We ran r2SCAN-L on Y4SiAs2Se (space group I-4m2) and found that its density of states within about 0.4 eV of the Fermi energy is 0.182 states/eV per atom.
When the (11-20) surface of ZrNbW2N4 (space group P-6m2) (4.4 Å film) is calculated with r2SCAN+SOC, the density of states within about 0.2 eV of the Fermi energy is 0.451 states/eV per atom.
We ran r2SCAN meta-GGA on the point defect As(S) in KRbS (space group Pnma) (1-in-8 replacement) and found that its total magnetization of the cell is 1 μB and its largest atomic spin magnetic moment is 0.664 μB.
We ran MACE-MPA-0 (machine-learned potential) on RuMnTiZr (space group F-43m) and found that its cell volume per atom is 16 Å^3/atom.
When the (1 1 0) surface plane of CuNiPd (space group I4mm) (3.7 Å slab) is calculated with DFT (PBEsol), the net magnetic moment μ is 0.3 μ_B/atom.
We ran DFT (PBEsol) on WPd2Pt (space group Fmmm) and found that its cell volume per atom is 15 Å^3/atom.
When the (001) surface of CoCu8 (space group I4/mmm) (7.1 Å film) is calculated with HSE06 hybrid DFT, the density of states within about 0.2 eV of the Fermi energy is 0.276 states/eV per atom, the spin polarisation near the Fermi level is 2.88 % and the largest atomic spin magnetic moment is 1.984 μB.
When the point defect Sr(Sc) in ordered Sc0.2Al0.8N (space group I-4m2) (1-in-5 replacement) is calculated with HSE06 hybrid DFT, the computed width of the largest electronic gap close to E_F is 2.778 eV, the computed energy gap between occupied and unoccupied states is 0.259 eV, the total magnetization of the cell is 1 μB and the largest atomic spin magnetic moment is 0.156 μB. Measurements on Sc0.2Al0.8N (wurtzite, P63mc) find a band gap of 5.4 eV (film, optical absorption).
We ran r2SCAN meta-GGA on the (0 1 0) surface plane of orthorhombic tungsten monophosphide (9.7 Å slab) and found that its density of states within about 0.2 eV of the Fermi energy is 0.514 states/eV per atom.
When CaV2Ga4 (space group I4/mmm) is calculated with PBEsol+DMFT, the largest paramagnetic-state d-shell local moment at long times is 0.744 μB, the largest instantaneous d-shell moment m_inst is 2.049 μB and the quasiparticle mass enhancement 1/Z is 1.792.
When B substituting for Si in ilmenite-type ZnSiO3 (space group R-3) (1 in 8) is calculated with DD-RSH-CAM, the computed width of the largest electronic gap close to E_F is 4.871 eV, the computed energy gap between occupied and unoccupied states is 0.000 eV, the total magnetization of the cell is 1 μB and the largest atomic spin magnetic moment is 0.284 μB.
We ran PET-OMat-S (machine-learned potential) on a neutral P vacancy in YbNi4P2 (space group P42/mnm) (28-atom cell, from the pure elements) and found that its formation energy is 3.1 eV.
When Cs3GeF7 (space group P4/mbm) is calculated with r2SCAN meta-GGA, the lattice parameter along the a axis is 8.351 Å and the lattice constant c is 6.258 Å. As measured, it has a = 8.402, c = 6.253 Å (diffraction).
When the point defect Sn(P) (4-fold site) in Zn2Sr2P3 (space group P-1) (1-in-12 replacement) is calculated with PBE0, the computed width of the largest electronic gap close to E_F is 0.465 eV and the computed energy gap between occupied and unoccupied states is 0.000 eV.
When ScHfPt4Al2 (space group P-6m2) is calculated with HSE06 hybrid DFT, the density of states within about 0.4 eV of the Fermi energy is 0.382 states/eV per atom.
We ran BLYP on the (0 1 0) surface plane of InAgMg2Se4 (space group Cm) (4.3 Å slab) (remark: doubtful: it includes the strain energy of another functional's geometry) and found that its E_surf is 0.2 J/m2.
We ran r2SCAN meta-GGA on a neutral Te vacancy (site 2 of 6) in Cd3HgZn2Te6 (space group P1) (36-atom cell, from the pure elements) and found that its formation energy is 2.0 eV.
When In3TiZr3Se8 (space group R-3m) is calculated with HSE06 hybrid DFT, the density of states within about 0.4 eV of the Fermi energy is 0.432 states/eV per atom.
We ran optPBE-vdW on an isolated sheet of VTe3 (space group P2_1/m) (1L) and found that its energy of cleavage is 0.4 J/m2.
We ran DFT (PBEsol) on Si6CSn5 (space group C2) and found that its heat of formation is 0.3 eV per atom.
When a neutral Al interstitial in URuAl (space group P-62m) (27-atom cell, from the pure elements) is calculated with DFT (PBEsol) (remark: doubtful: a label or description may not fit the structure that was computed), the formation energy is 0.6 eV.
When the point defect Cd(Ga) in GaFe6V (space group P4/mmm) (1-in-4 replacement) is calculated with r2SCAN meta-GGA (remark: doubtful), the density of states within about 0.4 eV of the Fermi energy is 0.588 states/eV per atom, the spin polarisation near the Fermi level is -26.19 %, the total magnetization of the cell is 52.85 μB and the largest atomic spin magnetic moment is 2.753 μB.
We ran DFT (PBEsol) on the neutral point defect V(Ta) (next to 6 Ir, 5 Si, 2 Ta and 2 Zr) in Ir4Ta3ZrSi4 (space group Pm) (24 atoms per supercell, pure elements as reference) and found that its formation energy is 3.2 eV.
We ran HSE06 hybrid DFT on ordered Cd0.75Hg0.25Se (space group Cm) and found that its computed band-gap energy is 0.9 eV.